DFT results

crystal  symmetry  system  functional  remark  result  measured
ScNaSn  F-43m  -  GGA-PBE  without LO-TO splitting  highest optical phonon frequency at Γ 246 cm^-1  -
Ta3Ru2Al3  Pmm2  -  revTPSS  -  calculated band gap Eg 0.00 eV  -
In2SeS  -  two-dimensional crystal, +2.4% biaxial strain in its plane  HSE  doubtful  ionization potential 6.65 eV  -
cubic Rb2SnBr6  -  +0.5% biaxial strain in the (110) plane  HSE06@PBE  -  calculated Eg (direct) 2.322 eV  -
Hf2Nb2CrC5  R3m  -  SevenNet-l3i5 (machine-learned potential)  -  ΔEf -0.57 eV per atom  -
Al7PAs6  R3m  -  SevenNet-0 (machine-learned potential)  -  elastic stiffness constant C44 32.00 GPa  -
WHfS2Se2  Pm  -  r2SCAN+D3(BJ)  -  ΔEf -1.03 eV per atom  -
ZrSe2  P-3m1  -  PBE+D3(BJ)  -  polycrystalline shear modulus in the Voigt-Reuss-Hill approximation 26.65 GPa; Young's modulus (Voigt–Reuss–Hill average) 63.96 GPa; elastic stiffness constant C11 110.5 GPa; elastic stiffness constant C12 22.12 GPa; elastic stiffness constant C13 8.73 GPa; elastic stiffness constant C33 48.70 GPa  -
corundum V2O3  -  on the lattice of Cr2O3  optB88-vdW  -  magnetic moment per atom 0.00 Bohr magnetons per atom  -
BaSrHf2O6  P4/mmm  -  RPBE  doubtful  harmonic mean of the directional hole effective masses 1.285 mₑ  -
GeSi3O8  P3  +1% biaxial strain in the (10-10) plane  GGA-PBE  -  cell parameter along the c axis 8.932 Å; ρ_calc 2.322 g/cm3; mean nearest-neighbour distance 1.647 Å; shortest center-to-vertex distance in the O coordination polyhedron 1.632 Å; longest O–X distance (X = first-shell neighbor) 1.768 Å; ε⊥ (normal to the (10-10) plane) -0.394 %  -
wurtzite MgTe  P6_3mc  +2.4% biaxial strain in the (0001) plane, other dimensions held  WC  -  calculated band gap Eg 2.10 eV  unstrained MgTe (β, wurtzite, P63mc): band gap = 3.49 eV (direct)
PdFePt2Ni4  Pmmm  -  PET-OMat-S (machine-learned potential)  without LO-TO splitting  highest optical phonon frequency at Γ 247 cm^-1  -
Mg2Cd2SeTe3  Fmm2  -  GGA-PBEsol  -  S-wave velocity of the polycrystalline material 1.664 km/s; elastic-constant Debye temperature TD 175.5 K  -
LuScAl2O6  R32  -  SevenNet-0 (machine-learned potential)  -  atomic volume 9.9 Å³ per atom  -
CrN  I4/mmm  -  r²SCAN  -  atomic volume 9.0 Å³ per atom  CrN (Fm-3m): volume = 8.92 Å³/atom (diffraction)
Hf3TiS8  P2/m  on the lattice of Hf3ZrS8  PBE+D3(BJ)  -  mean nearest-neighbour distance 2.502 Å; mean bond length between the Ti site and its 6 nearest neighbours 2.460 Å  -
PtAg3  Pm-3m  +2.25% biaxial strain in the (001) plane, other dimensions held  SevenNet-l3i5 (machine-learned potential)  -  strain-induced change in total energy 13.55 meV/atom; avg. in-plane stress (+ = tension) 5.282 GPa  -
MgHg2N2  P-3m1  -  PET-OMAD-S (machine-learned potential)  -  elastic stiffness constant C44 53.34 GPa; Poisson's ratio (Voigt–Reuss–Hill average) 0.333; longitudinal acoustic velocity (polycrystalline average) 3.939 km/s; S-wave velocity of the polycrystalline material 1.970 km/s; elastic-constant Debye temperature TD 273.7 K  -
AlGa3As4  P-43m  on the lattice of AlIn3As4  mBJ  -  calculated band gap Eg 0.69 eV  Ga0.75Al0.25As (alloy, F-43m): band gap = 1.81 eV (film, 300 K, direct, reflectivity)
Sc2InN3  P-3m1  -  GGA-PBE  -  atomic volume 12.0 Å³ per atom  -
ZrSi2O6  C222  at 12 GPa  GGA-PBE  doubtful  atomic volume 14.2 Å³ per atom  -
hcp Tc  P63/mmc  -  PET-OMat-S (machine-learned potential)  -  atomic volume 14.4 Å³ per atom  volume = 14.30 Å³/atom (diffraction)
YGaN2  P3m1  -  PET-OMAD-S (machine-learned potential)  without LO-TO splitting  highest optical phonon frequency at Γ 685 cm^-1  -